With r²SCAN, we obtain for KZn4Sb3O12 (space group R3, #146) a density of 5.69 g/cc, a decomposition energy ΔEd (compound minus competing phases) of -18 meV per atom and a cohesive energy of 4.10 eV atom⁻¹.
Calculations on CsFe2N2 (space group I4/mmm) with r²SCAN yield a magnetization M of 0.00 μB/atom.
Calculations on Sc2PtSn (space group P21/m, #11) with r²SCAN yield a magnetization M of 0.00 μB/atom.
With the free ion's multiplets, we obtain for Sm7Tl6Si2 (space group Cmmm, #65) a free-ion μ_eff of the f ion at 300 K of 1.6 μ_B.
With HSE06, we obtain for M'-TmTaO4 a density of 9.61 g/cc and a decomposition energy ΔEd (compound minus competing phases) of -61 meV per atom.
Calculations on MgSiF6 (space group R-3, #148) with r²SCAN+rVV10 yield a ΔEf of -3.54 eV atom⁻¹.
Calculations on Na2Al2As2O (space group P-6m2, #187) with HSE06 yield a computed Eg of 2.65 eV.
Calculations on Bi4Co3TcO12 (space group Pmm2, #25) with r²SCAN (remark: the magnetic order is undecided) yield a magnetization M of 0.20 μB/atom.
With PBE, we obtain for K4PdSn4 (space group P42/nmc, #137) a ΔEf of -0.30 eV atom⁻¹.
With PBE, we obtain for gamma-MnO(OH) (space group P21/c) a magnetization M of 0.00 μB/atom.
With r²SCAN, we obtain for MgCu2-type SrAl2 (space group Fd-3m, #227) a ΔEf of -0.28 eV atom⁻¹.
Measurements on MnTe (phase not stated) find a Néel temperature of 307 K (hexagonal layer magnetic ion lattice). Calculations on rock-salt MnTe with r²SCAN linear response, Monte Carlo yield an antiferromagnetic ordering temperature T_N from linear-response exchange parameters of 76 K.
Calculations on Ac2CoMnO6 (space group C2/m) (element: Co) with PBEsol+U+V yield an average U value from linear response theory of 8.49 eV, an average metal–ligand intersite Hubbard V from linear response of 0.89 eV and a PBEsol+U+V d-orbital weight at the VBM of 12 %.
Calculations on Mg7Cd3Tl4 (space group R3, #146) with r²SCAN yield a volume per atom of 23.3 A^3/atom.
Calculations on In3S5 (space group C2, #5) with r²SCAN yield a density of 4.12 g/cc, a decomposition energy ΔEd (compound minus competing phases) of 79 meV per atom and a cohesive energy of 3.39 eV atom⁻¹.
With r²SCAN+rVV10, we obtain for Lu2HfN3Br (space group R-3m) a density of 9.98 g/cc, a decomposition energy ΔEd (compound minus competing phases) of 80 meV per atom and a cohesive energy of 6.52 eV atom⁻¹.
Calculations on RbTbS2 (space group R-3m) with r²SCAN+rVV10 (remark: 4f moments left out) yield a magnetization M of 0.00 μB/atom.
With PBE, we obtain for Sc2Co3Sb2 (space group R3m) a largest atomic magnetic moment of 0.76 μ_B, a magnetization of 0.11 T, an unsigned degree of spin polarisation at EF of 86 % and an E(lowest non-FM order) − E(FM) of 17 meV per magnetic atom.
Calculations on LuRuRhSn (space group F-43m, #216) with r²SCAN yield a ΔEf of -0.72 eV atom⁻¹.
Calculations on Na(HF)2F·H2O (space group P-1, #2) with r²SCAN+rVV10 yield a magnetization M of 0.00 μB/atom.
Calculations on Gd3GaN (space group Pm-3m, #221) with r²SCAN yield a magnetization M of 4.37 μB/atom.
With r²SCAN+rVV10, we obtain for HgAsO3 (space group P-31m, #162) a density of 6.91 g/cc, a decomposition energy ΔEd (compound minus competing phases) of -8 meV per atom and a cohesive energy of 3.56 eV atom⁻¹.
With HSE06, we obtain for Be(CN)2 (space group P-43m, #215) a computed minimum direct band gap of 8.04 eV.
Calculations on NbSeI (space group R3m, #160) with HSE06 yield a computed Eg of 1.10 eV.
With HSE06, we obtain for Si3H3OBr7·H2O (space group P1, #1) a computed minimum direct band gap of 5.31 eV.
With PBEsol, harmonic, we obtain for K2NiH6 (space group Fm-3m, #225) a softest optical mode frequency at q = 0 in GGA-PBEsol (negative if unstable) of 120 1/cm, a PBEsol maximum zone-center phonon frequency without the nonanalytic term of 1958 1/cm, a lowest phonon frequency at cell-doubling q-points (PBEsol, negative if imaginary) of 61 1/cm, a PBEsol minimum phonon frequency ω_min (negative if imaginary, otherwise set to 0) of 0 1/cm, an ω_max (PBEsol phonons) of 1961 1/cm and a PBEsol mean phonon frequency ⟨ω⟩ of 740 1/cm.
With optB86b-vdW, we obtain for KSrSb (space group P4/nmm, #129) a magnetization M of 0.00 μB/atom.
Calculations on Li3Ni7Zn2B6 (space group C222, #21) with r²SCAN yield a ΔEf of -0.31 eV atom⁻¹.
With r²SCAN, we obtain for Na2WReO6 (space group Fm-3m, #225) a magnetization M of 0.00 μB/atom.
Calculations on LaPd2As2 (space group P4/nmm, #129) with r²SCAN yield a density of 8.45 g/cc, a decomposition energy ΔEd (compound minus competing phases) of -11 meV per atom, a cohesive energy of 4.59 eV atom⁻¹ and a density of states at the Fermi level of 0.32 per eV per atom.
As measured, CsPbCl3 (Pm-3m) has a volume of 35.22 Å³/atom (diffraction). With r²SCAN+rVV10, we obtain for CsPbCl3 (space group Pnma) a volume per atom of 32.5 A^3/atom.
Calculations on LiAl(SO4)2 (space group P-4, #81) with HSE06 yield a computed minimum direct band gap of 7.83 eV.